Task: estimate the r²SCAN+rVV10 result for In1 Sb1 Si2 Te6 in R3, No. 146.
Answer: shear elastic modulus 14 GPa and modulus of elasticity in tension 36 GPa

Task: estimate the r2SCAN result for Cr3Si-type Nb$_{3}$Pt.
Answer: volume 17.3 Å^3/atom
In the lab, it shows a volume of 17.13 Å³/atom (diffraction).

Task: estimate the r2SCAN result for TbNiGe in Pnma (remark: 4f moments left out).
Answer: total magnetic moment per atom 0.00 μB per atom

Task: estimate the vdW-DF-cx result for aluminium sulphide in R$\bar{3}$m, No. 166.
Answer: volume 18.3 Å^3/atom